First-principles data

TiCoSi (P$\bar{6}$2m), -1.5% biaxial strain in the (0001) plane / PBEsol / perpendicular strain ε$_⊥$ along the (0001) normal: 1.411 %
Ni$_2$OSI$_2$ (Pmm2) / revTPSS / DOS within ~0.2 eV of E$_F$: 0.516 states/eV per atom
Hf2CuAl (P3m1) / SevenNet-0 (machine-learned potential) / elastic stiffness constant C$_{44}$: 18.24 GPa / Poisson's ratio from the Hill-averaged bulk and shear moduli: 0.422 / polycrystalline longitudinal sound velocity: 3.095 km s⁻¹ / transverse acoustic velocity v$_T$ in polycrystalline form: 1.135 km s⁻¹ / Debye temperature from elastic wave velocities: 145.1 K
YAlO3 (Imma) / SevenNet-0 (machine-learned potential) / G$_{VRH}$: 86.57 GPa / isotropic Young's modulus in the Voigt–Reuss–Hill (VRH) scheme: 224.2 GPa / Poisson's ratio from the Hill-averaged bulk and shear moduli: 0.295 / polycrystalline longitudinal sound velocity: 7.553 km s⁻¹ / transverse acoustic velocity v$_T$ in polycrystalline form: 4.075 km s⁻¹ / Debye temperature from elastic wave velocities: 619.6 K [lab value: YAlO3 (Pnma): longitudinal speed of sound 8.127 km/s (isotropic value from measured K); YAlO3 (perovskite structure, Pnma): transverse speed of sound 4.57 km/s (polycrystal)]
NiPd (Pm-3m) / r2SCAN / total magnetic moment per atom: 0.56 μB per atom
WMoS$_2$Te$_2$ (P3m1) / LDA / ΔH$_f$: -0.58 eV atom⁻¹
wurtzite zinc sulphide, -2.4% biaxial strain in the (11-20) plane / PBE+D3 / cell volume per atom: 19.4 Å3/atom [lab value: unstrained ZnS (P63mc): volume 19.81 Å³/atom (diffraction)]
Mg$_2$ZnO$_3$ (P$\bar{3}$m1) / revPBE+U+D4 / wavenumber of the lowest-lying optical phonon at the Brillouin zone centre (negative if imaginary): 107.3 cm^-1 / ⟨ε$_∞$⟩: 3.433 / long-wavelength index of refraction (isotropic average): 1.853 / Δn (n$_e$ − n$_o$): 0.022
ScAlO$_3$ (scandium aluminate) (R3c), -0.8% biaxial strain in the (0001) plane / rigid-ion Morse (force field) / E$_{strain}$: 1.971 meV per atom / direction-averaged in-plane stress σ$_{ip}$ (positive for tension): -3.971 GPa
MnFe$_2$PdNi$_2$ (Cm), +1.2% biaxial strain in the (001) plane / PBEsol / cell volume per atom: 12.0 Å3/atom
PbSiAs2 (P3m1) / r2SCAN+D3(BJ) (remark: doubtful: it includes the strain energy of another functional's geometry) / ΔH$_f$: 0.04 eV atom⁻¹
TaNbW$_4$ (F$\bar{4}$3m) / PBEsol / ΔH$_f$: 0.10 eV atom⁻¹
Zr$_3$NbN$_4$ (P4/mmm) / optB88-vdW / DOS within ~0.4 eV of E$_F$: 0.384 states/eV per atom
L11 PdPt (R-3m), +4.5% shear strain between [11-20] and [0001] / LDA / DOS within ~0.2 eV of E$_F$: 1.760 states/eV per atom / average electron speed at the Fermi level: 3.620 10⁵ m/s / E$_{strain}$: 5.128 meV per atom / σ$_{shear}$: 2.583 GPa
V$_2$WMoTe$_8$ (P3m1), +1% biaxial strain in the (0001) plane / rev-vdW-DF2 / calculated electronic band gap: 0.00 eV
ZrTi2Cr2N5 (R3m) / PBE / cell volume per atom: 9.8 Å3/atom
Cd4SSeTe2 (P3m1, #156), biaxial ε_∥ = +1.5%, (0001) plane / r2SCAN / calculated smallest direct gap: 0.663 eV
Y$_2$CoO$_4$ (I4/mmm) / MACE-MPA-0 (machine-learned potential) / elastic stiffness constant C$_{11}$: 247.9 GPa / elastic stiffness constant C$_{12}$: 79.82 GPa / elastic stiffness constant C$_{13}$: 112.7 GPa / elastic stiffness constant C$_{33}$: 285.8 GPa / elastic stiffness constant C$_{44}$: -288.0 GPa
VTaC$_2$ (R$\bar{3}$m), +3% biaxial strain in the (10-10) plane, other dimensions held / PBE (remark: doubtful) / E$_{strain}$: 37.79 meV per atom
Si$_4$CSn$_3$ (Pm) / MACE-MPA-0 (machine-learned potential) / ΔH$_f$: 0.28 eV atom⁻¹
cubic BTO (Pm$\bar{3}$m), +2.4% shear strain between [001] and [110] / PBE / mean nearest-neighbour distance: 2.173 Å / minimum first-shell coordination distance d$_{min}$ of Ti: 2.011 Å / d$_{max}$ from Ti to its first coordination shell: 2.011 Å
NaMnO$_2$ (sodium manganese dioxide) (P$\bar{1}$), -2% biaxial strain in the (001) plane / PBEsol / calculated electronic band gap: 1.14 eV
Sn$_2$SiGeO$_8$ (Imm2) / LDA / calculated electronic band gap: 1.73 eV
luberoite (Pt$_5$Se$_4$), -3% biaxial strain in the (001) plane / PBEsol / cell volume per atom: 17.8 Å3/atom [lab value: unstrained Pt5Se4 (P21/c): volume 18.35 Å³/atom (diffraction)]